Computed values

## potassium gadolinium sulfide KGdS₂ (R-3m, no. 166)
DFT-HSE06 results
calculated energy band gap: 3.1 eV
measured: KGdS2 (R-3m): band gap 3.76 eV (doped, band edge in photoluminescence excitation)

## LaIrZn intermetallic (Pnma, no. 62), (001) facet, 12.3 Å thick
DFT-PBEsol results
calculated energy band gap: 0.0 eV

## IrAsTe(100) surface (P2₁/c, no. 14), 12.4 Å thick
GW (G₀W₀@r²SCAN) results
calculated energy band gap: 1.0 eV

## zirconium dodecaboride(001) surface (Fm-3m, no. 225), 3.7 Å thick
DFT-HSE06 results
calculated energy band gap: 0.0 eV
measured: bulk ZrB12 (Fm-3m): band gap 0 eV (a metal, no gap)

## HfGeSe (P4/nmm), (100) surface, 7.4 Å film
HSEsol+SOC results
calculated energy band gap: 0.2 eV

## potassium lithium tin telluride K₂Li₂SnTe₄, (110) thin film, slab thickness of about 9 Å, indexed in the ordered cell, Te atoms nearest the surface replaced with S
DFT-HSE06 results
calculated energy band gap: 2.4 eV

## GdSbO₄ (P2/c, no. 13)
DFT-r2SCAN results
calculated energy band gap: 3.0 eV

## TaNbWMo (P4mm), (110) surface, 4.5 Å film
DFT-HSE06 results
calculated energy band gap: 0.0 eV

## HfTa intermetallic (Pm-3m, no. 221)
MS0 results
calculated energy band gap: 0.0 eV

## Ru8SiGe3 (Pm)
BEEF-vdW results
calculated energy band gap: 0.0 eV

## TiSbTe(100) surface (Immm, no. 71), 11.1 Å thick
HISS results
calculated energy band gap: 0.0 eV

## CdMn2Br6 (P-31m)
HISS results
calculated energy band gap: 4.6 eV

## scandium indium aluminum nitride Sc₂InAl₂N₅ (Imm2, no. 44)
HSE12 results
calculated energy band gap: 3.0 eV

## NbRu₂NiAl₂ intermetallic (Amm2, no. 38), (010) facet, 8.4 Å thick
DFT-HSE06 results
calculated energy band gap: 0.0 eV

## MoRu₆Al₅ intermetallic (Immm, no. 71), (001) facet, 12.7 Å thick
DFT-HSE06 results
calculated energy band gap: 0.0 eV

## Ti3AuAl2 (Cmmm), (010) surface, 5.9 Å film
DFT-HSE06 results
calculated energy band gap: 0.0 eV

## hafnium zirconium vanadium selenide HfZrV₂Se₈ (C2/m, no. 12), nanosheet, layer count 1
DFT-r2SCAN results
calculated energy band gap: 0.0 eV

## TiHfMnIn₂S₆ (C2, no. 5)
AM05 results
calculated energy band gap: 0.0 eV

## ordered Ga₀.₆Al₀.₄As(100) surface (I-4m2, no. 119), 6.0 Å thick
HSE03 results
calculated energy band gap: 0.7 eV
measured: Ga0.6Al0.4As (alloy, F-43m): band gap 1.92 eV (film, 296 K, band-edge photoluminescence peak energy, composition by AES)

## HT-TiPtGe (Pnma), (010) surface, 3.9 Å film
DFT-r2SCAN results
calculated energy band gap: 0.0 eV

## GaSBr (Pmn2₁, no. 31), nanosheet, 3L
HSE06+D3 results
calculated energy band gap: 3.5 eV

## rubidium tin trichloride(100) surface (P2₁/m, no. 11), 11.0 Å thick
DFT-PBEsol results
calculated energy band gap: 3.2 eV

## Ir₄Co₈NiPt intermetallic (C2, no. 5)
DFT-r2SCAN results
calculated energy band gap: 0.0 eV

## Ti4Al3 (P63/m), (0001) surface, 9.0 Å film
DFT-HSE06 results
calculated energy band gap: 0.0 eV